Calculated properties

ordered PbSe₀.₇₅Te₀.₂₅ in R3m was studied in PET-MAD-S 1.6 (machine-learned potential), where its volume per atom equals 40.6 Å^3/atom.

Within PBEsol, GaAl₄Sb₂As₃ in I4̄m2 is found to have an orientationally averaged effective hole mass (harmonic average) of 0.178 m0, an isotropic shear modulus μ (Hill approximation) of 34.80 GPa, a polycrystalline Young's modulus (Hill) of 88.28 GPa, an elastic stiffness coefficient c11 of 117.9 GPa and an elastic stiffness coefficient c12 of 26.90 GPa.

Within PET-OMat-S (machine-learned potential), HfPd₂CoSi₄ in Pm (remark: doubtful: it relaxed to a cell whose proportions differ from the given one's by over 8%) is found to have a bulk elastic modulus of 137 GPa.

Within PBEsol, Ba₂SnTe₃ in C2/c ((001)-plane biaxial strain: -0.75%) is found to have a computed Eg of 1.55 eV.

Within PBEsol, LiSmPd₂P₂ in P3̄m1 is found to have an enthalpy of formation of -0.96 eV/atom.

ordered MnS₀.₅Te₀.₅ in I4̄2d was studied in TASK (remark: not the ground state), where its magnetic moment per atom equals 2.50 Bohr magnetons per atom.

MnCoC₂ in Amm2 (under an applied pressure of 6 GPa) was studied in HSE06, where its Debye temperature (elastic) equals 682.9 K.

Zr₆RuRh in I4/mmm was studied in PET-MAD-S 1.6 (machine-learned potential), where its bulk elastic modulus equals 99 GPa.

Within r2SCAN, LiNbO3-type TiFeO₃ is found to have a volume per atom of 10.3 Å^3/atom. Experiment gives TiFeO3 (R-3) a volume of 10.53 Å³/atom (diffraction).

HgZn₃Se₃Te in Imm2 was studied in r2SCAN, where its orientationally averaged effective hole mass (harmonic average) equals 0.204 m0.

Within r2SCAN, RuIn₃ in P4₂/mnm ((110) plane strained biaxially by +1.5%, remaining dimensions unchanged) is found to have a strain energy of 6.412 meV atom⁻¹ and an avg. in-plane stress (+ = tension) of 3.019 GPa.

Within HSE06, Rh₂CoBi in I4/mmm (magnetic moments in a 120° spiral) is found to have a magnetic moment per atom of 0.00 Bohr magnetons per atom.